hcp ruthenium metal (space group P63/mmc, No. 194) was studied in GGA-PBEsol, where its lattice constant a equals 2.690 Å, its lattice constant c equals 4.250 Å, its density equals 12.60 g/cm³ and its mean distance to the nearest neighbour equals 2.632 Å. In experiments on Ru (P63/mmc), a = 2.706, c = 4.28 Å (powder, 293 K, X-ray diffraction) and the density is 12.2 g/cm³ (at STP).

Within GGA-PBEsol, tetragonal ScGaAl2N4 (space group P4mm, No. 99) is found to have a lattice constant a of 3.001 Å, a lattice constant c of 8.356 Å, a density of 4.958 g/cm³, a mean distance to the nearest neighbour of 2.014 Å, a shortest distance from Sc to its first shell of neighbours of 2.123 Å and a longest distance from Sc to its first shell of neighbours of 2.227 Å.

α-magnesium dihydride (space group P42/mnm, No. 136) was studied in GGA-PBEsol, where its lattice constant a equals 4.472 Å, its lattice constant c equals 3.006 Å, its density equals 1.454 g/cm³, its mean distance to the nearest neighbour equals 1.925 Å, its shortest distance from Mg to its first shell of neighbours equals 1.925 Å and its longest distance from Mg to its first shell of neighbours equals 1.946 Å. In experiments on MgH2 (P42/mnm), a = 4.501, c = 3.01 Å (α, rutile) and the density is 1.45 g/cm³.

C54 titanium disilicide (space group Fddd, No. 70) (at 2 GPa) was studied in GGA-PBEsol, where its lattice constant a equals 4.737 Å, its lattice constant b equals 8.137 Å, its lattice constant c equals 8.477 Å, its density equals 4.230 g/cm³, its mean distance to the nearest neighbour equals 2.514 Å and its shortest distance from Ti to its first shell of neighbours equals 2.527 Å. When TiSi2 (Fddd) is measured, a = 4.8, b = 8.268, c = 8.552 Å (diffraction, on the paper's own axes). When TiSi2 (Fddd) at ambient pressure is measured, the density is 4.043 g/cm³.

Within GGA-PBEsol, L12 Pt3Sn (space group Pm-3m) is found to have a lattice constant a of 4.006 Å, a density of 18.18 g/cm³, a mean distance to the nearest neighbour of 2.833 Å, a shortest distance from Sn to its first shell of neighbours of 2.833 Å and a longest distance from Sn to its first shell of neighbours of 2.833 Å. Measurements on it find a = 3.993 Å (ordered Cu3Au type).

Within GGA-PBEsol, rock-salt titanium monocarbide (space group Fm-3m, No. 225) is found to have a lattice constant a of 4.292 Å, a density of 5.029 g/cm³, a mean distance to the nearest neighbour of 2.146 Å and a mean distance from Ti to its 6 nearest neighbours of 2.146 Å. Measurements on it find a = 4.31 Å (fcc, 298 K) and a density of 4.93 g/cm³ (cubic, 293 K).

Within GGA-PBEsol, zinc-blende aluminium phosphide (space group F-43m, No. 216) (at 4 GPa) is found to have a lattice constant a of 5.391 Å, a density of 2.457 g/cm³, a mean distance to the nearest neighbour of 2.334 Å, a shortest distance from Al to its first shell of neighbours of 2.334 Å, a longest distance from Al to its first shell of neighbours of 2.334 Å and a change in volume of -4.133 %. In the lab, AlP (F-43m) at ambient pressure shows a = 5.45 Å (300 K). In the lab, AlP (cubic, F-43m) at ambient pressure shows a density of 2.4 g/cm³ (300 K).

Within GGA-PBEsol, α-quartz SiO2 (space group P3121) is found to have a lattice constant a of 4.958 Å, a lattice constant c of 5.453 Å, a density of 2.578 g/cm³, a mean distance to the nearest neighbour of 1.621 Å, a shortest distance from Si to its first shell of neighbours of 1.621 Å and a longest distance from Si to its first shell of neighbours of 1.625 Å. Experiment gives SiO2 (P3121) a = 4.913, c = 5.405 Å (quartz, 298 K) and a density of 2.65 g/cm³ (β-quartz (low-temperature form, trigonal), 293 K).